First-principles data

Hg2Zn3SeTe4 [Imm2], ε_biax = +3% in the (001) plane
functional: r²SCAN+D4
theoretical band gap: 0.7 eV

MnNiAs [P-62m], at 6 GPa
functional: DFT (PBEsol)
net magnetic moment: 0.8 μB/atom

CoRu3Si4 [Pm], -1.5% uniaxial strain along [100]
functional: DFT (PBE)
net magnetic moment: 0.1 μB/atom

GaAlAsSb [P3m1], at 0.5 GPa
functional: HSE06@PBE
theoretical band gap: 0.9 eV

InBAl2Sb4 [Pm]
functional: r2SCAN meta-GGA
remark: doubtful: the gap is so narrow that the bands may be inverted
hole mass (harmonic mean over directions): 0.120 m_e

gamma-CuI
functional: DFT (PBE)
density: 5.548 g/cm³
experiment: density = 5.63 g/cm³ (298 K)

KBeGdF6 [P2_1/m]
functional: PBE+U
net magnetic moment: 0.8 μB/atom

TiFeCoNi [Pmm2]
functional: DFT (PBEsol)
net magnetic moment: 0.8 μB/atom

MgZnO2 [Pm], ε_biax = +1% in the (001) plane
functional: rigid-ion Morse (force field)
energy relative to the unstrained cell: 2.065 meV/atom
mean in-plane stress, positive in tension: 3.522 GPa

Lu2Si2O7 [Fd-3m]
functional: MACE-MPA-0 (machine-learned potential)
shear modulus (Hill average): 119.8 GPa
Young's modulus (Hill average): 305.0 GPa
elastic constant C11: 429.6 GPa
elastic constant C12: 121.2 GPa
elastic constant C44: 101.1 GPa
Poisson's ratio (Hill average): 0.273
experiment: Lu2Si2O7 (beta (type C), C2/m): Young's modulus = 198 GPa (ceramic, 300 K, nanoindentation)

Ni2CuSn [Fm-3m]
functional: DFT (PBEsol)
lattice constant a: 5.897 Å
density: 9.703 g/cm³
mean distance to the nearest neighbour: 2.554 Å
experiment: a = 5.934 Å (D0_3)

HfZrCN [P3m1]
functional: optB88-vdW
formation energy: -1.5 eV/atom

MgHfAs2 [I-42d]
functional: rVV10
mean electron effective mass: 0.86 m_e

In2AlNAs2 [I-4m2]
functional: DFT (PBE)
remark: doubtful
shear modulus (Hill average): 32.96 GPa
Young's modulus (Hill average): 85.60 GPa
elastic constant C11: 121.7 GPa
elastic constant C12: 39.23 GPa
elastic constant C13: 54.49 GPa
elastic constant C33: 98.36 GPa

Ba2ZrTiO6 [Fm-3m], under uniaxial strain of -2.4% in the [001] direction
functional: DFT (PBEsol)
energy relative to the unstrained cell: 7.328 meV/atom
uniaxial stress, positive in tension: -7.340 GPa

CaHgZn2S4 [P3m1]
functional: HSE06@PBE
theoretical band gap: 1.9 eV

WS2, ultrathin sheet
functional: HSE06@PBE
electron affinity: 3.6 eV

AgInTe2 [R3m], -2.4% biaxial strain in the (11-20) plane, other dimensions held
functional: AM05
density of states within about 0.2 eV of the Fermi level: 0.434 states/eV per atom
mean Fermi velocity: 6.461 10⁵ m/s
energy relative to the unstrained cell: 10.61 meV/atom
mean in-plane stress, positive in tension: -2.821 GPa

Fe2RhCo [P4/mmm], +3.38% shear deformation between [100] and [001]
functional: DFT (PBE)
density of states within about 0.2 eV of the Fermi level: 0.807 states/eV per atom
mean Fermi velocity: 2.932 10⁵ m/s
spin polarisation near the Fermi level: -65.77 %
largest spin moment on one atom: 2.952 μB

In3GaN3As [P3m1], +2% (11-20) biaxial strain, out-of-plane dimension fixed
functional: SevenNet-0 (machine-learned potential)
remark: doubtful: it relaxed to a cell whose proportions differ from the given one's by over 8%
lowest optical phonon at the zone centre (negative if imaginary): 33.58 cm⁻¹

BaZnOSe [Pm], -3% biaxial strain in the (001) plane
functional: DFT (PBE)
theoretical smallest direct gap: 0.737 eV

Pb3ZrTi2O9 [Pmm2], +2% biaxial strain in the (010) plane
functional: r2SCAN meta-GGA
lattice constant a: 4.059 Å
lattice constant b: 11.67 Å
lattice constant c: 4.407 Å
density: 7.580 g/cm³
mean distance to the nearest neighbour: 2.022 Å
shortest distance from O to its first shell of neighbours: 1.750 Å

Mg2InGaAl2O8 [Pm]
functional: DFT (PBE)
mean electron effective mass: 0.30 m_e

HfNbAlC [P63mc]
functional: DFT (PBE)
volume: 16 Å³/atom